Pt4Co5Ti (P4/mmm, #123) was studied in WC (remark: doubtful: it includes the strain energy of another functional's geometry), where its enthalpy of formation equals -0.04 eV per atom.
hexagonal palladium silicide ([11-20] axis strained uniaxially by -1.5%) was studied in r2SCAN, where its average volume per atom equals 14.1 Å^3/atom. Experiment gives unstrained Pd2Si (P-62m) a volume of 13.94 Å³/atom (diffraction).
LiNbIrGa (F-43m) was studied in vdW-DF-C09 (remark: without LO-TO splitting), where its ω_max(Γ) equals 456 cm-1.
BPH5Br (Cmc2_1, #36) was studied in HSE06+BSE, where its E_b (lowest direct exciton) equals 1.732 eV, its lowest bright exciton energy equals 4.472 eV, its reflectivity R(λ = 589 nm) equals 8.893 % and its RI at 589 nm equals 1.850.
SnInNi (F-43m, #216) was studied in MS-PBEl, where its enthalpy of formation equals -0.23 eV per atom.
Cu2Ge (P4/nmm) was studied in r2SCAN, where its ρ equals 8.142 g/cc, its mean nearest-neighbor separation equals 2.465 Å, its a-axis length equals 3.698 Å, its unit cell dimension c equals 5.957 Å and its minimum Cu–neighbor distance d_min equals 2.419 Å.
Pb4H8N2S2 (C2/c, #15) was studied in rev-vdW-DF2, where its calculated lowest direct bandgap equals 2.104 eV.
Within HSE12s, Fe3MnPtNi7 (Pmmm) (remark: doubtful: the cell isn't fully relaxed) is found to have an average DOS within approximately ±0.4 eV of the Fermi level of 0.337 states/eV per atom, a degree of spin polarisation around E_F of -36.82 % and a largest atomic spin magnetic moment of 4.378 μB.